Calculated properties

We ran r2SCAN meta-GGA on Be2CdZnTe4 (P3m1) and found that its CBM effective mass is 0.38 mₑ.

When lautite (CuAsS) is calculated with r2SCAN meta-GGA, the a is 11.34 Å, the b-axis lattice constant is 3.770 Å, the unit-cell parameter c is 5.408 Å, the crystallographic density D_x is 4.898 g cm⁻³ and the ⟨d_NN⟩ is 2.271 Å. In the lab, it shows a = 11.347, b = 3.753, c = 5.453 Å (298 K, diffraction, on the paper's own axes). In the lab, CuAsS (lautite, Pna21) shows a density of 4.9 g/cm³.

We ran PET-OMat-S (machine-learned potential) on Sr2PdAl3 (P-6m2) and found that its compression modulus is 41 GPa.

When InGaPSb (Pmm2) (+2% (100) biaxial strain) is calculated with MS0, the strain energy is 8.594 meV atom⁻¹ and the mean in-plane stress σ_∥ (positive = tensile) is 2.485 GPa.

We ran PET-OMat-S (machine-learned potential) on Ag2PbSTe2 (Cmc21) and found that its lowest ω_opt(Γ) (< 0 if imaginary) is 23.74 cm^-1.

We ran optPBE-vdW on CaInAlCl6 (P312) and found that its computed band gap is 3.5 eV.

We ran BLYP on MgCd2HgS2Se2 (Pm) (remark: doubtful) and found that its hole conductivity effective mass (directional harmonic mean) is 0.218 mₑ.

When HfSnGe2O8 (Cmmm) is calculated with HSE06 hybrid DFT, the computed band gap is 3.7 eV.